DFT results

marcasite-type RuTe2 (Pnnm, No. 58), temperature: 300 / Boltzmann equation in PET-MAD, on a structure that the potential relaxed and DFT didn't / mean lattice thermal conductivity κ_L at room temperature (BTE, machine learning potential) 19.26 W m⁻¹ K⁻¹ / MLIP-BTE lattice thermal conductivity κ_L in the best-conducting direction at room temperature 21.86 W m⁻¹ K⁻¹ / lattice contribution to the thermal conductivity at room temperature, minimized over direction (Boltzmann equation, ML interatomic potential) 17.81 W m⁻¹ K⁻¹ / lattice thermal conductivity anisotropy ratio κ_max/κ_min at room temperature (BTE, machine-learned potential) 1.23 / mean lattice contribution to the thermal conductivity at room temperature with all elements monoisotopic (Boltzmann equation, machine-learnt potential) 21.51 W m⁻¹ K⁻¹ / phonon ⟨Γ/ω⟩ at room temperature (MLIP, BTE) 0.3 %
delafossite CuCoO2 (R-3m), temperature: 300 / Boltzmann equation in PET-MAD, on a structure that the potential relaxed and DFT didn't / mean lattice thermal conductivity κ_L at room temperature (BTE, machine learning potential) 107.0 W m⁻¹ K⁻¹ / MLIP-BTE lattice thermal conductivity κ_L in the best-conducting direction at room temperature 116.34 W m⁻¹ K⁻¹ / lattice contribution to the thermal conductivity at room temperature, minimized over direction (Boltzmann equation, ML interatomic potential) 102.34 W m⁻¹ K⁻¹ / lattice thermal conductivity anisotropy ratio κ_max/κ_min at room temperature (BTE, machine-learned potential) 1.14 / mean lattice contribution to the thermal conductivity at room temperature with all elements monoisotopic (Boltzmann equation, machine-learnt potential) 110.48 W m⁻¹ K⁻¹ / phonon ⟨Γ/ω⟩ at room temperature (MLIP, BTE) 1.5 %
CuInTe2 (I-42d), temperature: 300 / Boltzmann equation in PET-MAD, on a structure that the potential relaxed and DFT didn't / mean lattice thermal conductivity κ_L at room temperature (BTE, machine learning potential) 8.60 W m⁻¹ K⁻¹ / MLIP-BTE lattice thermal conductivity κ_L in the best-conducting direction at room temperature 8.73 W m⁻¹ K⁻¹ / lattice contribution to the thermal conductivity at room temperature, minimized over direction (Boltzmann equation, ML interatomic potential) 8.34 W m⁻¹ K⁻¹ / lattice thermal conductivity anisotropy ratio κ_max/κ_min at room temperature (BTE, machine-learned potential) 1.05 / mean lattice contribution to the thermal conductivity at room temperature with all elements monoisotopic (Boltzmann equation, machine-learnt potential) 8.72 W m⁻¹ K⁻¹ / phonon ⟨Γ/ω⟩ at room temperature (MLIP, BTE) 1.4 % [experiment: thermal conductivity = 5.4 W/(m K) (300 K)]
Li2HfF6 (P42/mnm), temperature: 300 / Boltzmann equation in PET-MAD, on a structure that the potential relaxed and DFT didn't / mean lattice thermal conductivity κ_L at room temperature (BTE, machine learning potential) 1.96 W m⁻¹ K⁻¹ / MLIP-BTE lattice thermal conductivity κ_L in the best-conducting direction at room temperature 2.17 W m⁻¹ K⁻¹ / lattice contribution to the thermal conductivity at room temperature, minimized over direction (Boltzmann equation, ML interatomic potential) 1.54 W m⁻¹ K⁻¹ / lattice thermal conductivity anisotropy ratio κ_max/κ_min at room temperature (BTE, machine-learned potential) 1.41 / mean lattice contribution to the thermal conductivity at room temperature with all elements monoisotopic (Boltzmann equation, machine-learnt potential) 1.96 W m⁻¹ K⁻¹ / phonon ⟨Γ/ω⟩ at room temperature (MLIP, BTE) 7.9 %
rhombohedral AgTa(BO3)2 (R-3, No. 148), temperature: 300 / Boltzmann equation in PET-MAD, on a structure that the potential relaxed and DFT didn't / mean lattice thermal conductivity κ_L at room temperature (BTE, machine learning potential) 3.67 W m⁻¹ K⁻¹ / MLIP-BTE lattice thermal conductivity κ_L in the best-conducting direction at room temperature 4.47 W m⁻¹ K⁻¹ / lattice contribution to the thermal conductivity at room temperature, minimized over direction (Boltzmann equation, ML interatomic potential) 2.07 W m⁻¹ K⁻¹ / lattice thermal conductivity anisotropy ratio κ_max/κ_min at room temperature (BTE, machine-learned potential) 2.16 / mean lattice contribution to the thermal conductivity at room temperature with all elements monoisotopic (Boltzmann equation, machine-learnt potential) 3.70 W m⁻¹ K⁻¹ / phonon ⟨Γ/ω⟩ at room temperature (MLIP, BTE) 2.2 %
CsGaS3 (Cc), temperature: 300 / Boltzmann equation in PET-MAD, on a structure that the potential relaxed and DFT didn't / mean lattice thermal conductivity κ_L at room temperature (BTE, machine learning potential) 0.38 W m⁻¹ K⁻¹ / MLIP-BTE lattice thermal conductivity κ_L in the best-conducting direction at room temperature 0.59 W m⁻¹ K⁻¹ / lattice contribution to the thermal conductivity at room temperature, minimized over direction (Boltzmann equation, ML interatomic potential) 0.25 W m⁻¹ K⁻¹ / lattice thermal conductivity anisotropy ratio κ_max/κ_min at room temperature (BTE, machine-learned potential) 2.38 / mean lattice contribution to the thermal conductivity at room temperature with all elements monoisotopic (Boltzmann equation, machine-learnt potential) 0.38 W m⁻¹ K⁻¹ / phonon ⟨Γ/ω⟩ at room temperature (MLIP, BTE) 7.1 %
trigonal LiCdInF6 (P-31c, No. 163), temperature: 300 / Boltzmann equation in PET-MAD, on a structure that the potential relaxed and DFT didn't / mean lattice thermal conductivity κ_L at room temperature (BTE, machine learning potential) 3.06 W m⁻¹ K⁻¹ / MLIP-BTE lattice thermal conductivity κ_L in the best-conducting direction at room temperature 3.32 W m⁻¹ K⁻¹ / lattice contribution to the thermal conductivity at room temperature, minimized over direction (Boltzmann equation, ML interatomic potential) 2.92 W m⁻¹ K⁻¹ / lattice thermal conductivity anisotropy ratio κ_max/κ_min at room temperature (BTE, machine-learned potential) 1.14 / mean lattice contribution to the thermal conductivity at room temperature with all elements monoisotopic (Boltzmann equation, machine-learnt potential) 3.07 W m⁻¹ K⁻¹ / phonon ⟨Γ/ω⟩ at room temperature (MLIP, BTE) 5.2 %
orthorhombic K2Se (Pnma, No. 62), temperature: 300 / Boltzmann equation in PET-MAD, on a structure that the potential relaxed and DFT didn't / mean lattice thermal conductivity κ_L at room temperature (BTE, machine learning potential) 0.69 W m⁻¹ K⁻¹ / MLIP-BTE lattice thermal conductivity κ_L in the best-conducting direction at room temperature 0.72 W m⁻¹ K⁻¹ / lattice contribution to the thermal conductivity at room temperature, minimized over direction (Boltzmann equation, ML interatomic potential) 0.66 W m⁻¹ K⁻¹ / lattice thermal conductivity anisotropy ratio κ_max/κ_min at room temperature (BTE, machine-learned potential) 1.10 / mean lattice contribution to the thermal conductivity at room temperature with all elements monoisotopic (Boltzmann equation, machine-learnt potential) 0.69 W m⁻¹ K⁻¹ / phonon ⟨Γ/ω⟩ at room temperature (MLIP, BTE) 5.5 %
rhombohedral Mg2TiSnO6 (R3, No. 146), temperature: 300 / Boltzmann equation in PET-MAD, on a structure that the potential relaxed and DFT didn't / mean lattice thermal conductivity κ_L at room temperature (BTE, machine learning potential) 10.59 W m⁻¹ K⁻¹ / MLIP-BTE lattice thermal conductivity κ_L in the best-conducting direction at room temperature 10.94 W m⁻¹ K⁻¹ / lattice contribution to the thermal conductivity at room temperature, minimized over direction (Boltzmann equation, ML interatomic potential) 9.91 W m⁻¹ K⁻¹ / lattice thermal conductivity anisotropy ratio κ_max/κ_min at room temperature (BTE, machine-learned potential) 1.10 / mean lattice contribution to the thermal conductivity at room temperature with all elements monoisotopic (Boltzmann equation, machine-learnt potential) 10.77 W m⁻¹ K⁻¹ / phonon ⟨Γ/ω⟩ at room temperature (MLIP, BTE) 1.4 %
tetragonal BaPdF4 (I4/mcm, No. 140), temperature: 300 / Boltzmann equation in PET-MAD, on a structure that the potential relaxed and DFT didn't / mean lattice thermal conductivity κ_L at room temperature (BTE, machine learning potential) 2.09 W m⁻¹ K⁻¹ / MLIP-BTE lattice thermal conductivity κ_L in the best-conducting direction at room temperature 2.45 W m⁻¹ K⁻¹ / lattice contribution to the thermal conductivity at room temperature, minimized over direction (Boltzmann equation, ML interatomic potential) 1.90 W m⁻¹ K⁻¹ / lattice thermal conductivity anisotropy ratio κ_max/κ_min at room temperature (BTE, machine-learned potential) 1.29 / mean lattice contribution to the thermal conductivity at room temperature with all elements monoisotopic (Boltzmann equation, machine-learnt potential) 2.09 W m⁻¹ K⁻¹ / phonon ⟨Γ/ω⟩ at room temperature (MLIP, BTE) 5.7 %
monoclinic Na2PdO3 (C2/m, No. 12), temperature: 300 / Boltzmann equation in PET-MAD (on a structure that the potential relaxed and DFT didn't) / mean lattice thermal conductivity κ_L at room temperature (BTE, machine learning potential) 11.30 W m⁻¹ K⁻¹ / MLIP-BTE lattice thermal conductivity κ_L in the best-conducting direction at room temperature 15.60 W m⁻¹ K⁻¹ / lattice contribution to the thermal conductivity at room temperature, minimized over direction (Boltzmann equation, ML interatomic potential) 6.40 W m⁻¹ K⁻¹ / lattice thermal conductivity anisotropy ratio κ_max/κ_min at room temperature (BTE, machine-learned potential) 2.45 / mean lattice contribution to the thermal conductivity at room temperature with all elements monoisotopic (Boltzmann equation, machine-learnt potential) 11.50 W m⁻¹ K⁻¹ / phonon ⟨Γ/ω⟩ at room temperature (MLIP, BTE) 1.0 %
SrCo2PtO6 (C2/m), temperature: 300 / Boltzmann equation in PET-OMat, on a structure that the potential relaxed and DFT didn't / mean lattice thermal conductivity κ_L at room temperature (BTE, machine learning potential) 13.42 W m⁻¹ K⁻¹ / MLIP-BTE lattice thermal conductivity κ_L in the best-conducting direction at room temperature 20.07 W m⁻¹ K⁻¹ / lattice contribution to the thermal conductivity at room temperature, minimized over direction (Boltzmann equation, ML interatomic potential) 3.82 W m⁻¹ K⁻¹ / lattice thermal conductivity anisotropy ratio κ_max/κ_min at room temperature (BTE, machine-learned potential) 5.26 / mean lattice contribution to the thermal conductivity at room temperature with all elements monoisotopic (Boltzmann equation, machine-learnt potential) 13.49 W m⁻¹ K⁻¹ / phonon ⟨Γ/ω⟩ at room temperature (MLIP, BTE) 0.8 %
SrCa2Bi2 (P-3m1), temperature: 300 / Boltzmann equation in PET-MAD (on a structure that the potential relaxed and DFT didn't) / mean lattice thermal conductivity κ_L at room temperature (BTE, machine learning potential) 1.80 W m⁻¹ K⁻¹ / MLIP-BTE lattice thermal conductivity κ_L in the best-conducting direction at room temperature 1.90 W m⁻¹ K⁻¹ / lattice contribution to the thermal conductivity at room temperature, minimized over direction (Boltzmann equation, ML interatomic potential) 1.70 W m⁻¹ K⁻¹ / lattice thermal conductivity anisotropy ratio κ_max/κ_min at room temperature (BTE, machine-learned potential) 1.15 / mean lattice contribution to the thermal conductivity at room temperature with all elements monoisotopic (Boltzmann equation, machine-learnt potential) 1.80 W m⁻¹ K⁻¹ / phonon ⟨Γ/ω⟩ at room temperature (MLIP, BTE) 2.1 %
monoclinic Li2UO4 (C2/m, No. 12), temperature: 300 / Boltzmann equation in PET-OMat, on a structure that the potential relaxed and DFT didn't / mean lattice thermal conductivity κ_L at room temperature (BTE, machine learning potential) 10.50 W m⁻¹ K⁻¹ / MLIP-BTE lattice thermal conductivity κ_L in the best-conducting direction at room temperature 18.95 W m⁻¹ K⁻¹ / lattice contribution to the thermal conductivity at room temperature, minimized over direction (Boltzmann equation, ML interatomic potential) 5.15 W m⁻¹ K⁻¹ / lattice thermal conductivity anisotropy ratio κ_max/κ_min at room temperature (BTE, machine-learned potential) 3.68 / mean lattice contribution to the thermal conductivity at room temperature with all elements monoisotopic (Boltzmann equation, machine-learnt potential) 10.54 W m⁻¹ K⁻¹ / phonon ⟨Γ/ω⟩ at room temperature (MLIP, BTE) 2.7 %
BaPr2Zn4S8 (P2/m), temperature: 300 / Boltzmann equation in PET-OMat, on a structure that the potential relaxed and DFT didn't / mean lattice thermal conductivity κ_L at room temperature (BTE, machine learning potential) 1.50 W m⁻¹ K⁻¹ / MLIP-BTE lattice thermal conductivity κ_L in the best-conducting direction at room temperature 1.97 W m⁻¹ K⁻¹ / lattice contribution to the thermal conductivity at room temperature, minimized over direction (Boltzmann equation, ML interatomic potential) 0.87 W m⁻¹ K⁻¹ / lattice thermal conductivity anisotropy ratio κ_max/κ_min at room temperature (BTE, machine-learned potential) 2.28 / mean lattice contribution to the thermal conductivity at room temperature with all elements monoisotopic (Boltzmann equation, machine-learnt potential) 1.51 W m⁻¹ K⁻¹ / phonon ⟨Γ/ω⟩ at room temperature (MLIP, BTE) 5.0 %
trigonal CdZrTeO6 (P312, No. 149), temperature: 300 / Boltzmann equation in PET-OMAD (on a structure that the potential relaxed and DFT didn't) / mean lattice thermal conductivity κ_L at room temperature (BTE, machine learning potential) 3.60 W m⁻¹ K⁻¹ / MLIP-BTE lattice thermal conductivity κ_L in the best-conducting direction at room temperature 3.90 W m⁻¹ K⁻¹ / lattice contribution to the thermal conductivity at room temperature, minimized over direction (Boltzmann equation, ML interatomic potential) 2.90 W m⁻¹ K⁻¹ / lattice thermal conductivity anisotropy ratio κ_max/κ_min at room temperature (BTE, machine-learned potential) 1.37 / mean lattice contribution to the thermal conductivity at room temperature with all elements monoisotopic (Boltzmann equation, machine-learnt potential) 3.60 W m⁻¹ K⁻¹ / phonon ⟨Γ/ω⟩ at room temperature (MLIP, BTE) 2.0 %
rhombohedral Bi2Se3 (R-3m), temperature: 300 / Boltzmann equation in PET-MAD (on a structure that the potential relaxed and DFT didn't) / mean lattice thermal conductivity κ_L at room temperature (BTE, machine learning potential) 1.80 W m⁻¹ K⁻¹ / MLIP-BTE lattice thermal conductivity κ_L in the best-conducting direction at room temperature 2.40 W m⁻¹ K⁻¹ / lattice contribution to the thermal conductivity at room temperature, minimized over direction (Boltzmann equation, ML interatomic potential) 0.80 W m⁻¹ K⁻¹ / lattice thermal conductivity anisotropy ratio κ_max/κ_min at room temperature (BTE, machine-learned potential) 3.08 / mean lattice contribution to the thermal conductivity at room temperature with all elements monoisotopic (Boltzmann equation, machine-learnt potential) 1.80 W m⁻¹ K⁻¹ / phonon ⟨Γ/ω⟩ at room temperature (MLIP, BTE) 3.9 % [experiment: thermal conductivity = 0.024 W/(cm K), or 2.4 W/(m K) (298 K, lattice part)]
GeSi (P-6m2), temperature: 300 / Boltzmann equation in PET-MAD, on a structure that the potential relaxed and DFT didn't / mean lattice thermal conductivity κ_L at room temperature (BTE, machine learning potential) 37.56 W m⁻¹ K⁻¹ / MLIP-BTE lattice thermal conductivity κ_L in the best-conducting direction at room temperature 46.27 W m⁻¹ K⁻¹ / lattice contribution to the thermal conductivity at room temperature, minimized over direction (Boltzmann equation, ML interatomic potential) 20.13 W m⁻¹ K⁻¹ / lattice thermal conductivity anisotropy ratio κ_max/κ_min at room temperature (BTE, machine-learned potential) 2.30 / mean lattice contribution to the thermal conductivity at room temperature with all elements monoisotopic (Boltzmann equation, machine-learnt potential) 41.58 W m⁻¹ K⁻¹ / phonon ⟨Γ/ω⟩ at room temperature (MLIP, BTE) 0.4 %
monoclinic CsZnSb (P2_1/c, No. 14), temperature: 300 / Boltzmann equation in PET-MAD, on a structure that the potential relaxed and DFT didn't / mean lattice thermal conductivity κ_L at room temperature (BTE, machine learning potential) 0.80 W m⁻¹ K⁻¹ / MLIP-BTE lattice thermal conductivity κ_L in the best-conducting direction at room temperature 1.12 W m⁻¹ K⁻¹ / lattice contribution to the thermal conductivity at room temperature, minimized over direction (Boltzmann equation, ML interatomic potential) 0.58 W m⁻¹ K⁻¹ / lattice thermal conductivity anisotropy ratio κ_max/κ_min at room temperature (BTE, machine-learned potential) 1.92 / mean lattice contribution to the thermal conductivity at room temperature with all elements monoisotopic (Boltzmann equation, machine-learnt potential) 0.81 W m⁻¹ K⁻¹ / phonon ⟨Γ/ω⟩ at room temperature (MLIP, BTE) 2.4 %
YVO4 (I41/amd), temperature: 300 / Boltzmann equation in PET-OMat (on a structure that the potential relaxed and DFT didn't) / mean lattice thermal conductivity κ_L at room temperature (BTE, machine learning potential) 7.00 W m⁻¹ K⁻¹ / MLIP-BTE lattice thermal conductivity κ_L in the best-conducting direction at room temperature 9.50 W m⁻¹ K⁻¹ / lattice contribution to the thermal conductivity at room temperature, minimized over direction (Boltzmann equation, ML interatomic potential) 5.70 W m⁻¹ K⁻¹ / lattice thermal conductivity anisotropy ratio κ_max/κ_min at room temperature (BTE, machine-learned potential) 1.65 / mean lattice contribution to the thermal conductivity at room temperature with all elements monoisotopic (Boltzmann equation, machine-learnt potential) 7.00 W m⁻¹ K⁻¹ / phonon ⟨Γ/ω⟩ at room temperature (MLIP, BTE) 2.2 % [experiment: thermal conductivity = 7 W/(m K) (single crystal, along a, undoped, approximate literature average)]
monoclinic La2HgS2Br4 (C2/m, No. 12), temperature: 300 / Boltzmann equation in PET-MAD, on a structure that the potential relaxed and DFT didn't / mean lattice thermal conductivity κ_L at room temperature (BTE, machine learning potential) 1.22 W m⁻¹ K⁻¹ / MLIP-BTE lattice thermal conductivity κ_L in the best-conducting direction at room temperature 1.66 W m⁻¹ K⁻¹ / lattice contribution to the thermal conductivity at room temperature, minimized over direction (Boltzmann equation, ML interatomic potential) 0.58 W m⁻¹ K⁻¹ / lattice thermal conductivity anisotropy ratio κ_max/κ_min at room temperature (BTE, machine-learned potential) 2.86 / mean lattice contribution to the thermal conductivity at room temperature with all elements monoisotopic (Boltzmann equation, machine-learnt potential) 1.22 W m⁻¹ K⁻¹ / phonon ⟨Γ/ω⟩ at room temperature (MLIP, BTE) 2.8 %
orthorhombic Cu2Si2Te5 (Imm2, No. 44), temperature: 300, grain: 50 / Boltzmann equation in PET-MAD (on a structure that the potential relaxed and DFT didn't) / mean lattice thermal conductivity κ_L at room temperature (BTE, machine learning potential) 5.50 W m⁻¹ K⁻¹ / MLIP-BTE lattice thermal conductivity κ_L in the best-conducting direction at room temperature 8.10 W m⁻¹ K⁻¹ / lattice contribution to the thermal conductivity at room temperature, minimized over direction (Boltzmann equation, ML interatomic potential) 4.20 W m⁻¹ K⁻¹ / lattice thermal conductivity anisotropy ratio κ_max/κ_min at room temperature (BTE, machine-learned potential) 1.93 / mean lattice contribution to the thermal conductivity at room temperature with all elements monoisotopic (Boltzmann equation, machine-learnt potential) 5.70 W m⁻¹ K⁻¹ / phonon ⟨Γ/ω⟩ at room temperature (MLIP, BTE) 1.1 %
tetragonal Cu3NbS4 (I-42m, No. 121), temperature: 300 / Boltzmann equation in PET-OMAD (on a structure that the potential relaxed and DFT didn't) / mean lattice thermal conductivity κ_L at room temperature (BTE, machine learning potential) 2.15 W m⁻¹ K⁻¹ [experiment: Cu3NbS4 (P-43m): thermal conductivity = 2.71 W/(m K) (polycrystal, 323 K, laser flash)]
monoclinic SnO2 (C2/m, No. 12), temperature: 300 / Boltzmann equation in PET-MAD, on a structure that the potential relaxed and DFT didn't / mean lattice thermal conductivity κ_L at room temperature (BTE, machine learning potential) 27.70 W m⁻¹ K⁻¹ / MLIP-BTE lattice thermal conductivity κ_L in the best-conducting direction at room temperature 46.35 W m⁻¹ K⁻¹ / lattice contribution to the thermal conductivity at room temperature, minimized over direction (Boltzmann equation, ML interatomic potential) 15.04 W m⁻¹ K⁻¹ / lattice thermal conductivity anisotropy ratio κ_max/κ_min at room temperature (BTE, machine-learned potential) 3.08 / mean lattice contribution to the thermal conductivity at room temperature with all elements monoisotopic (Boltzmann equation, machine-learnt potential) 28.87 W m⁻¹ K⁻¹ / phonon ⟨Γ/ω⟩ at room temperature (MLIP, BTE) 0.7 % [experiment: SnO2 (P42/mnm): thermal conductivity = 0.29 W/(cm K), or 29 W/(m K)]